[DFT (PBEsol)] GeIrNi2Si2 [Pm]: V/N = 13 A^3/atom
[PET-MAD-S 1.6 (machine-learned potential)] Ag9AuIn2 [Cmmm]: V/N = 18 A^3/atom
[PET-OMat-S (machine-learned potential)] Co6Pd [P-3m1]: V/N = 12 A^3/atom
[WC] Cu3Rb2S4 [Fmmm]: V/N = 23 A^3/atom
[EAM (force field)] Mo6TaTi [P4/mmm], at 3 GPa: V/N = 16 A^3/atom
[DFT (LDA)] MgPbS2 [R3m], at 8 GPa: V/N = 23 A^3/atom
[AM05] Ge2O8SiW [P3m1]: V/N = 23 A^3/atom
[DFT (PBEsol)] SiGe3O8 [Immm], at 1.5 GPa: V/N = 9 A^3/atom
[r2SCAN+D4] silicon(IV) oxide [P6222], under biaxial strain of +2% in the (11-20) plane: V/N = 14 A^3/atom [experiment: unstrained SiO2 (P6222): volume = 13.23 Å³/atom (diffraction)]
[AM05] ordered InP0.6As0.4 [R3m]: V/N = 27 A^3/atom
[revTPSS] Ti2CS [P63/mmc]: V/N = 12 A^3/atom [experiment: volume = 12.49 Å³/atom (diffraction)]
[MACE-MPA-0 (machine-learned potential)] CNb3P3Ta [R3m]: V/N = 15 A^3/atom